Q: What does DFT (PBEsol) give for AlTi2B2 (space group P-6m2, #187)?
A: The bulk resistivity at room temperature is 14.5 μΩ·cm.

Task: estimate the DFT (PBEsol) result for D022 tantalum trialuminide.
Answer: bulk resistivity at room temperature 23.5 μΩ·cm
Experimentally, it has a resistivity of 141.9 μΩ cm.

Task: estimate the DFT (PBEsol) result for SnAl3Li2 (space group P4/mmm, #123).
Answer: bulk resistivity at room temperature 9.1 μΩ·cm

Q: What does DFT (PBEsol) give for BiYbSb (space group Cmcm, #63)?
A: The bulk resistivity at room temperature is 22.1 μΩ·cm.

Task: estimate the DFT (PBEsol) result for WKO3 (space group Pm-3m, #221).
Answer: bulk resistivity at room temperature 5.8 μΩ·cm

Task: estimate the DFT (PBEsol) result for IrSc2H2 (space group I4/mmm, #139).
Answer: bulk resistivity at room temperature 9.8 μΩ·cm

Q: What does r2SCAN meta-GGA give for Al9Co2Ba (space group P6/mmm, #191)?
A: The bulk resistivity at room temperature is 14.5 μΩ·cm.
Experimentally, it has a resistivity of 16 μΩ cm (hexagonal BaFe2Al9 type, single crystal, along c, 300 K, four-probe resistance).

Q: What does r2SCAN meta-GGA give for YInSn2 (space group P4/mmm)?
A: The bulk resistivity at room temperature is 15.1 μΩ·cm.

Task: estimate the DFT (PBEsol) result for TiP-type zirconium monoarsenide (space group P63/mmc, #194).
Answer: bulk resistivity at room temperature 30.9 μΩ·cm
When it is measured, the resistivity is 393 μΩ cm (powder, 300 K, four-lead).

Task: estimate the r2SCAN meta-GGA result for CoThSi3 (space group I4mm, #107).
Answer: bulk resistivity at room temperature 25.1 μΩ·cm

Q: What does r2SCAN meta-GGA give for YSiH (space group Cmcm, #63)?
A: The bulk resistivity at room temperature is 18.4 μΩ·cm.

Task: estimate the DFT (PBEsol) result for KPt3Al2 (space group P6/mmm).
Answer: bulk resistivity at room temperature 11.3 μΩ·cm

Q: What does r2SCAN meta-GGA give for AlY2Si2 (space group Immm, #71)?
A: The bulk resistivity at room temperature is 25.7 μΩ·cm.

Task: estimate the DFT (PBEsol) result for δ-AuSn (space group P63/mmc).
Answer: bulk resistivity at room temperature 10.9 μΩ·cm
Experimentally, it has a resistivity of 8 μΩ cm (298 K).

Task: estimate the DFT (PBEsol) result for B20 nickel monosilicide (space group P213, #198).
Answer: bulk resistivity at room temperature 33.7 μΩ·cm
Experiment gives NiSi (Pnma) a resistivity of 14 μΩ cm.

Task: estimate the r2SCAN meta-GGA result for TlLa3N (space group Pm-3m, #221).
Answer: bulk resistivity at room temperature 42.1 μΩ·cm

Q: What does r2SCAN meta-GGA give for TlPt (space group P63/mmc, #194)?
A: The bulk resistivity at room temperature is 6.6 μΩ·cm.

Q: What does DFT (PBEsol) give for zirconium sulfocarbide MAX phase (space group P63/mmc, #194)?
A: The bulk resistivity at room temperature is 13.1 μΩ·cm.
Measurements on Zr2CS (P63/mmc) find a resistivity of 176 μΩ cm (211 MAX phase, hexagonal, ceramic, 99.2% dense, 293.15 K, four-probe).

Task: estimate the DFT (PBEsol) result for ZrTeS (space group P-3m1, #164).
Answer: bulk resistivity at room temperature 73.2 μΩ·cm

Q: What does r2SCAN meta-GGA give for Os2LaGe2 (space group I4/mmm, #139)?
A: The bulk resistivity at room temperature is 24.5 μΩ·cm.

Task: estimate the r2SCAN meta-GGA result for WGeSi (space group P4/nmm, #129).
Answer: bulk resistivity at room temperature 11.7 μΩ·cm

Q: What does DFT (PBEsol) give for Cu2CsSi (space group R-3m, #166)?
A: The bulk resistivity at room temperature is 25.4 μΩ·cm.

Q: What does r2SCAN meta-GGA give for GaZnPt4Si (space group P4/mmm, #123)?
A: The bulk resistivity at room temperature is 5.4 μΩ·cm.

Task: estimate the r2SCAN meta-GGA result for Pd4LiH4 (space group I4/m, #87).
Answer: bulk resistivity at room temperature 28.1 μΩ·cm